{"formula": "In₂AsSb", "sg": "No. 115", "xc": "r²SCAN", "shear modulus (Hill average) [GPa]": 24.87, "Young's modulus (Hill average) [GPa]": 63.93, "elastic constant C11 [GPa]": 88.17, "elastic constant C12 [GPa]": 22.38, "elastic constant C13 [GPa]": 38.49, "elastic constant C33 [GPa]": 71.81}
{"formula": "CdPTe3", "sg": "C2/m", "xc": "PBE+D3(BJ)", "theoretical smallest direct gap [eV]": 0.532}
{"formula": "strontium vanadium oxide (SrV₃O₇)", "sg": "No. 59", "xc": "PBE+U", "magnetic moment [μB per atom]": 0.27}
{"formula": "orthorhombic PbF₂", "observed": "PbF2 (Fm-3m): band gap = 5.84 eV (298 K, reflectance)", "xc": "HSE06@PBE", "theoretical smallest direct gap [eV]": 5.782}